DFT results

* CuCs5O2Te [P4/mmm, #123]: PBEsol (remark: doubtful) static relative permittivity 11.8
* Zr-In-Mg compound Zr2InMg [P4/mmm, #123]: r2SCAN intrinsic resistivity at 300 K 33.1 micro-ohm cm
* TiCu3 [Pmmn], -3% uniaxial strain along [010]: HSE06 mean atomic volume 12.8 A^3/atom
* Al2In2N3As [Cmm2, #35], at 1.5 gigapascals: HSE06 calculated bandgap 0.00 eV
* MgZnCd2S3Se [Cm]: PBEsol heat of formation -0.84 eV atom⁻¹
* Co2SbAsS2 [P2_1, #4], ε_[001] = +3%, uniaxial: PET-OMat-S+D3(BJ) (machine-learned potential) lowest optical phonon frequency at Γ (imaginary shown as negative) 117.0 cm^-1
* In2O3 (indium(III) oxide) [P6_3/mmc, #194], at 2 gigapascals: LDA (remark: without LO-TO splitting) highest-frequency Γ mode without LO–TO splitting 632 cm^-1 [measured: In2O3 (Ia-3): highest zone-centre phonon = 636 cm⁻¹ (at 10 K, by Raman spectroscopy, on a single crystal)]
* Al2SSe2 [Imm2, #44]: MN12-SX calculated bandgap 3.33 eV
* Ga5N2PSbAs [Cm, #8]: r2SCAN N(E) within ~0.2 eV of EF 0.064 states/eV per atom
* Al4CdAs4Se [R3m, #160]: r2SCAN+D3(BJ) hole effective mass (harmonic mean over directions) 0.305 mₑ
* InNb4C2P [P-6m2, #187]: PET-MAD-S 1.6 (machine-learned potential) shear modulus (VRH average) 94.52 GPa, E_VRH 235.3 GPa, stiffness matrix element C11 266.0 GPa, stiffness matrix element C12 88.55 GPa, stiffness matrix element C13 97.85 GPa, stiffness matrix element C33 282.5 GPa
* GaLi2O2F [P-3m1, #164]: PET-OMAD-S (machine-learned potential) shear modulus (VRH average) 65.99 GPa, E_VRH 164.3 GPa, stiffness matrix element C11 262.1 GPa, stiffness matrix element C12 77.90 GPa, stiffness matrix element C13 35.49 GPa, stiffness matrix element C33 175.1 GPa
* Mn-Pb compound MnPb [P2_13, #198]: LDA N(E) within ~0.2 eV of EF 0.762 states/eV per atom, spin polarization ratio near the Fermi energy -48.95 %, maximum spin magnetic moment on a single atom 4.163 μB
* W3VCN [Imm2], +1.5% biaxial strain in the (010) plane: PBEsol mean atomic volume 11.9 A^3/atom
* lead telluride (PbTe2) [I4/mcm, #140], shear strain of +4.5% between the [110] and [001] directions: SevenNet-0 (machine-learned potential) energy relative to the unstrained structure 3.288 meV atom⁻¹, σ_shear 0.692 GPa
* Ir-Pb-Al compound Ir3Pb2Al [P4/mmm, #123]: PET-OMAD-S (machine-learned potential) stiffness matrix element C44 7.31 GPa, Poisson's ratio (Hill) 0.423